First-principles data

Experimentally, MoTe2 (P63/mmc) has a smallest direct gap of 1.06 eV (spectroscopic ellipsometry). We ran HSE06 hybrid DFT on MoTe2 in P63mc and found that its calculated lowest direct band-gap energy E<sub>dir</sub> is 1.503 eV.
Measurements on unstrained LaTaO4 (P21/c) find a highest zone-centre phonon of 832 cm⁻¹ (polycrystal, 97.5% dense, infrared reflectivity fit). When orthorhombic LaTaO<sub>4</sub> (+2% uniaxial strain along [010], other dimensions held) is calculated with r2SCAN meta-GGA (remark: without LO-TO splitting), the highest phonon wavenumber at q = 0 (without LO–TO splitting) is 826 cm-1.
When rhombohedral Cd<sub>3</sub>MgS<sub>3</sub>Se in R3m is calculated with DFT-LDA, the heat of formation is -0.83 eV/atom.
When monoclinic TiPtS<sub>2</sub>Se<sub>2</sub> in Cm is calculated with rev-vdW-DF2, the B<sub>0</sub> is 40 GPa.
We ran r2SCAN meta-GGA on trigonal ZnNbF<sub>6</sub> in P312 (remark: doubtful: a missing or small moment may come from starting with too little spin, or none; without LO-TO splitting) and found that its highest phonon wavenumber at q = 0 (without LO–TO splitting) is 615 cm-1.
We ran r2SCAN meta-GGA on tetragonal Pt<sub>2</sub>FePd<sub>5</sub> in I4/mmm and found that its calculated bandgap is 0.00 eV.
We ran PET-MAD-S 1.6 (machine-learned potential) on Cs2N3I in P4/mbm and found that its heat of formation is -0.82 eV/atom.
When cubic IrPdMg<sub>2</sub> in Fm-3m is calculated with vdW-DF2, the heat of formation is -0.67 eV/atom.
We ran r2SCAN meta-GGA on SrGa2H2 in P-3m1 and found that its heat of formation is -0.52 eV/atom.
We ran SevenNet-l3i5+D3(BJ) (machine-learned potential) on Ag2CdSiSe4 in I-42m (-1% uniaxial strain along [001]) (remark: without LO-TO splitting) and found that its highest phonon wavenumber at q = 0 (without LO–TO splitting) is 407 cm-1.
We ran DFT (PBEsol) on rhombohedral Y<sub>2</sub>Ir<sub>3</sub>Zn in R-3m and found that its B<sub>0</sub> is 178 GPa.
We ran GAM on tetragonal Zn<sub>4</sub>SeSPo<sub>2</sub> in I-4 (+1% uniaxial strain along [110]) and found that its volume is 28.8 Å³ per atom.
We ran DFT (PBEsol) on trigonal RbRhS<sub>2</sub> in P-3m1 and found that its elastic modulus C<sub>13</sub> is 39.50 GPa, its elastic modulus C<sub>33</sub> is 117.4 GPa, its elastic modulus C<sub>44</sub> is 31.58 GPa, its Poisson's ratio ν<sub>H</sub> in the Hill approximation is 0.279, its polycrystalline longitudinal sound velocity is 4.900 km s⁻¹ and its shear sound speed (polycrystalline) is 2.712 km s⁻¹.
We ran SevenNet-0 (machine-learned potential) on orthorhombic Ge<sub>2</sub>MgSe<sub>2</sub>Te in Immm (remark: without LO-TO splitting) and found that its highest phonon wavenumber at q = 0 (without LO–TO splitting) is 202 cm-1.
We ran r2SCAN meta-GGA on cubic LaAuSn in F-43m and found that its volume is 28.2 Å³ per atom.
We ran DFT (PBEsol) on orthorhombic GaY<sub>4</sub>N<sub>5</sub> in Imm2 and found that its B<sub>0</sub> is 118 GPa.
When tetragonal BaCoNiSb<sub>2</sub> in I-4m2 is calculated with LAK, the magnetization M is 0.40 Bohr magnetons per atom.
We ran HSE03 on hexagonal ScAl<sub>2</sub> in P6/mmm and found that its lowest optical phonon frequency at Γ (imaginary shown as negative) is 147.1 cm-1.
When monoclinic Nb<sub>4</sub>Pt in C2/m is calculated with r2SCAN meta-GGA, the DOS within ~0.2 eV of E<sub>F</sub> is 0.781 states/eV per atom.
When monoclinic SrCa<sub>2</sub>In<sub>3</sub>Bi<sub>6</sub> in C2/m is calculated with DFT (PBEsol), the average bond length from Sr to its 12 closest atoms is 3.470 Å and the average bond length from Ca to its 12 closest atoms is 3.436 Å.
We ran PET-OMat-S (machine-learned potential) on tetragonal HfNiSi in P4/nmm and found that its volume is 14.9 Å³ per atom.
When monoclinic Sn<sub>3</sub>HfO<sub>8</sub> in C2/m is calculated with DFT (PBEsol), the volume is 12.3 Å³ per atom.
We ran HSE12s+SOC on cubic perovskite BaMoO<sub>3</sub> (-3% uniaxial strain along [111]) and found that its lowest optical phonon frequency at Γ (imaginary shown as negative) is 143.7 cm-1.
We ran MS-B86bl on cubic LaAgZn<sub>2</sub> in F-43m (on the lattice of ScAgZn2) and found that its calculated bandgap is 0.00 eV.
When tetragonal Ta<sub>2</sub>Mo<sub>4</sub>CrWN<sub>4</sub> in I4mm is calculated with r2SCAN meta-GGA, the volume is 12.0 Å³ per atom.
We ran GFN1-xTB (tight binding) on InGa2Al3As6 in P3m1 (+1.5% biaxial strain in the (0001) plane) (remark: without LO-TO splitting) and found that its highest phonon wavenumber at q = 0 (without LO–TO splitting) is 349 cm-1.
When CaBi2S4 in C2/m is calculated with r2SCAN meta-GGA, the average bond length from S to its 3 closest atoms is 2.763 Å.
We ran r2SCAN meta-GGA on MgLaSn2 in P4/mmm and found that its DOS within ~0.2 eV of E<sub>F</sub> is 0.536 states/eV per atom.
When CuPt-ordered Ga<sub>0.5</sub>Al<sub>0.5</sub>As (at 2 GPa) is calculated with r2SCAN meta-GGA (remark: without LO-TO splitting), the highest phonon wavenumber at q = 0 (without LO–TO splitting) is 375 cm-1.
When trigonal Ta<sub>3</sub>NbVN<sub>5</sub> in P3m1 is calculated with DFT (PBEsol), the heat of formation is -1.31 eV/atom.
We ran r2SCAN meta-GGA on monoclinic TlK<sub>2</sub>InCl<sub>4</sub> in P2/m (remark: doubtful) and found that its direction-averaged hole mass m<sub>h</sub> (harmonic mean) is 3.031 m₀.
When orthorhombic Cu<sub>2</sub>SiS<sub>3</sub> in Imm2 is calculated with HSEsol, the lowest optical phonon frequency at Γ (imaginary shown as negative) is 74.42 cm-1.